Computed values

cesium tetrafluoroaurate (CsAuF4) (Immm) / G0W0 from r²SCAN (with r²SCAN's spin-orbit coupling added) / theoretical direct QP gap (G₀W₀+SOC) 6.66 eV / theoretical ΔEg (direct minus fundamental, SOC-corrected G0W0) 0.18 eV
KNa2Ni3O6 (C2/m), double counting: following, kelvin: 600 / PBEsol+DMFT at 600 K / magnetic-ion share of the DOS at whichever edge of that gap has the smaller share 0.0 %
TbIrSi3 (I4mm) / GGA-PBE / ΔEf -0.79 eV per atom
LiAgCo2O4 (P63/mmc) / r²SCAN+U / D_calc 6.54 g cm⁻³ / signed distance to the hull of all other phases (positive above) 3 meV atom⁻¹
CaPdAs (P-6m2), NSP calculation / r²SCAN / rigidity modulus 32 GPa / E-modulus 83 GPa
Mn2Pt3O8 (R-3m) / r²SCAN+U / theoretical minimum direct band gap 0.71 eV
Pb2CuFeO4 (C2/c) / r²SCAN / magnetic moment 0.00 μ_B/atom
NaBe4SbO7 (P63mc) / a learned potential, on a structure that the potential relaxed and DFT didn't / mean atomic volume of the structure optimised with a machine-learned potential and not with DFT 8.60 Å3/atom / MLIP formation energy (MLIP-relaxed structure, no DFT relaxation) -2.680 eV per atom / MLIP energy above competing phases (MLIP-relaxed structure, no DFT relaxation) -22 meV atom⁻¹; vs experiment: volume = 8.89 Å³/atom (diffraction)
LaFe3Ge (P4/nmm) / r²SCAN / atomic volume 17.7 Å3/atom
ZrCuSi2 (P4/nmm) / GGA-PBE / magnetic moment 0.00 μ_B/atom
Nb2Co3Ni (P63/mmc) / r²SCAN / largest local moment 1.79 μ_B / μ_0M_s 0.96 T / abs((N_↑ − N_↓)/(N_↑ + N_↓)) at EF 5 % / ferromagnetic stabilization energy relative to the lowest competing magnetic order 26 meV per magnetic atom
Sr2HgSn (Fm-3m) / GGA-PBE / theoretical E_gap 0.29 eV